We ran r2SCAN on CaH2F2 (Pa-3) and found that its cell volume per atom is 9.0 Å³/atom.
We ran r²SCAN+rVV10 on Hg<sub>3</sub>In<sub>2</sub>Te<sub>5</sub>Br<sub>2</sub> (Imm2, no. 44) and found that its cell volume per atom is 35.7 Å³/atom.
When Hf<sub>3</sub>NbC<sub>4</sub> (Pm-3m, no. 221) is calculated with r2SCAN, the cell volume per atom is 12.1 Å³/atom.
We ran r2SCAN on Li<sub>5</sub>HgBi (R3m, no. 160) and found that its cell volume per atom is 18.4 Å³/atom.
When Zr2Se2S (C2/m) is calculated with r2SCAN, the cell volume per atom is 22.2 Å³/atom.
We ran r²SCAN+rVV10 on B2 sodium chloride and found that its cell volume per atom is 20.3 Å³/atom. In the lab, NaCl (Fm-3m) shows a volume of 21.99 Å³/atom (293 K, diffraction).
We ran r²SCAN+rVV10 on GaB2F7 (P1) and found that its cell volume per atom is 13.2 Å³/atom.
When Cs<sub>2</sub>NaAs<sub>7</sub> (P1, no. 1) is calculated with r²SCAN+rVV10, the cell volume per atom is 32.3 Å³/atom. In the lab, Cs2NaAs7 (P21/c) shows a volume of 32.60 Å³/atom (200 K, diffraction).